We ran r²SCAN on tetragonal intermetallic Ni2InBi (No. 99) and found that its ΔH_f is 0.17 eV/atom.
When Ga2S2Se (R-3m) is calculated with r²SCAN, the DOS near E_F (about ±0.2 eV) is 0.117 states/eV per atom.
We ran PET-OMat-S (machine-learned potential) on triclinic Sc2Al3SiGe (No. 2) ((001) in-plane biaxial strain of +3%) and found that its atomic volume is 18.3 Å^3/atom.
When α-quartz SiO2 (P3221) (+3.6% shear strain between [11-20] and [0001]) is calculated with DD-RSH-CAM, the calculated direct band gap is 11.05 eV and the optical transition energy (median) is 18.92 eV. Measurements on unstrained SiO2 (P42/mnm) find an optical gap of 8.75 eV (single crystal, 290 K, optical absorption threshold).
We ran HSE06 on monoclinic Ag2HgSiSSe3 (No. 8) and found that its calculated direct band gap is 1.243 eV and its optical transition energy (median) is 5.642 eV.
We ran GW (G₀W₀@r2SCAN) on tetragonal NaCuBi2O2S2 (No. 115) and found that its threshold energy for strong absorption (10 per micrometer) is 2.671 eV, its R(589 nm) is 27.38 %, its refractive index at 589 nm is 3.182, its extinction coefficient k at 589 nm is 0.192, its refractive index at 193 nm is 2.117 and its extinction coefficient k at 193 nm is 2.167.
We ran r2SCAN0 on hexagonal KPbGeO3F (No. 187) and found that its calculated direct band gap is 5.459 eV.
When WFe2Zn (P4/mmm) is calculated with HSE12, the magnetic moment is 1.45 μB per atom.
When PtCo2NiGe4 (Pm) is calculated with PBEsol, the a is 5.298 Å, the lattice constant b is 3.467 Å, the cell parameter along the c axis is 5.975 Å, the mass density is 10.02 g/cm^3, the mean NN distance is 2.362 Å and the angle β between the conventional lattice vectors a and c is 90.20 deg.
When tetragonal intermetallic CaZnGa3 (No. 119) is calculated with r²SCAN, the DOS near E_F (about ±0.2 eV) is 0.193 states/eV per atom, the VRH shear modulus G is 41.09 GPa, the Young's modulus (Voigt–Reuss–Hill average) is 101.8 GPa, the c11 is 109.7 GPa, the c12 is 38.71 GPa and the c13 is 34.76 GPa.
We ran RPA@r2SCAN on Sc2RuCu (Fm-3m) and found that its ΔH_f is -0.45 eV/atom.
We ran WC on hexagonal lanthanum oxide (uniaxially strained by +2% along [11-20], zero transverse strain) (remark: doubtful) and found that its electron effective mass is 1.32 m_e.
When monoclinic InAl2Ga2Sb3As2 (No. 8) is calculated with r²SCAN, the ΔH_f is -0.32 eV/atom.
When triclinic Cs4Tl4Te4SeS (No. 2) ((001) in-plane biaxial strain of -1.5%) is calculated with r²SCAN, the a is 8.185 Å, the lattice constant b is 8.522 Å, the cell parameter along the c axis is 9.939 Å, the mass density is 5.484 g/cm^3, the mean NN distance is 3.035 Å and the min. S–1NN distance is 2.635 Å.
We ran PBEsol on rhombohedral intermetallic IrCu4Al2 (No. 166) and found that its atomic volume is 12.9 Å^3/atom.
When cubic SbTe (No. 225) is calculated with HSE06, the atomic volume is 30.5 Å^3/atom.
We ran HSE06 on monoclinic Ge7Se6Te (No. 12) and found that its calculated E_g is 0.26 eV.
We ran HSE12 on trigonal Cr2S3Se (No. 156) ((0001) in-plane biaxial strain of +0.5%) and found that its calculated E_g is 0.70 eV.
We ran PBEsol+SOC on hexagonal scandium titanium carbide (Sc3TiC2) (No. 194) (at a pressure of 6 GPa) and found that its DOS near E_F (about ±0.4 eV) is 1.195 states/eV per atom, its highest spin moment of any atom is 0.248 μ_B and its maximum on-site orbital magnetic moment (absolute value) is 0.005 μ_B.
When L12 Fe3Ga is calculated with r²SCAN, the a is 3.641 Å, the mass density is 8.162 g/cm^3, the mean NN distance is 2.575 Å, the min. Fe–1NN distance is 2.575 Å and the longest Fe bond length in the first coordination shell is 2.575 Å. In the lab, Fe3Ga (Pm-3m) shows a = 3.701 Å (diffraction).
When rhombohedral tungsten thallium fluoride (WTlF6) (No. 148) is calculated with MS-B86bl, the DOS near E_F (about ±0.2 eV) is 2.024 states/eV per atom.
We ran SevenNet-l3i5 (machine-learned potential) on rhombohedral palladium selenide (Pd3Se2) (No. 155) and found that its c44 is 13.65 GPa, its Poisson's ratio from the Hill-averaged bulk and shear moduli is 0.401, its polycrystalline longitudinal sound velocity is 3.355 km s⁻¹, its shear sound speed (polycrystalline) is 1.367 km s⁻¹ and its Debye temperature (elastic) is 170.5 K.
When orthorhombic InAl3P2As2 (No. 35) (cell parameters taken from GaAl3P2As2) is calculated with HSE06, the calculated E_g is 1.93 eV.
When tetragonal intermetallic Co4Ni5In (No. 123) is calculated with MACE-MPA-0 (machine-learned potential), the K_0 is 178 GPa.